Calculated properties

PBEsol predicts that Nb6AlGa [Pm-3] has a density of states within about 0.2 eV of the Fermi level of 1.391 states/eV per atom.
PBEsol predicts that Rb2GeH5F [I4mm] (remark: doubtful: two programs disagree under PBEsol; without LO-TO splitting) has a highest zone-center phonon of 1692 cm-1.
r²SCAN+rVV10 predicts that Zn2HgSe3 [P1] has an electron effective mass of 0.15 m_e.
PET-OMat-S (machine-learned potential) gives Sn4Zr4TiHf [P4/m] an elastic constant C44 of 80.04 GPa, a Poisson's ratio (Hill average) of 0.264, a longitudinal speed of sound in a polycrystal of 4.842 km/s, a transverse speed of sound in a polycrystal of 2.743 km/s and an elastic Debye temperature of 322.1 K.
PBEsol predicts that Zn2IrMgO6 [R3] (at p = 10 GPa) has a calculated band gap of 0.00 eV.
rev-vdW-DF2 predicts that Mn2TiTe6 [P-3m1] has a formation energy of -0.36 eV/atom.
HSE06 gives Ga2Li2O3Te [C2] an electron effective mass of 0.35 m_e.
r2SCAN predicts that lanthanum orthotantalate [P-4m2] has a formation energy of -3.21 eV/atom.
SevenNet-0 (machine-learned potential) predicts that Sn4Pd3 [C2/m] has a bulk modulus of 88 GPa.
PET-OMAD-S+D3(BJ) (machine-learned potential) predicts that C6H4N2Se [P21/c] (at p = 3 GPa) has a volume of 9.7 Å³/atom. In experiments on C6H4N2Se (P21/c) at ambient pressure, the volume is 12.63 Å³/atom (291 K, diffraction).
PBEsol+U predicts that MoV2O6 [P-31m] has a calculated band gap of 0.00 eV.
HSE06 gives CuFeSi [Cmcm] (at p = 16 GPa) a density of states within about 0.4 eV of the Fermi level of 0.237 states/eV per atom and a largest spin moment on one atom of 2.492 μB.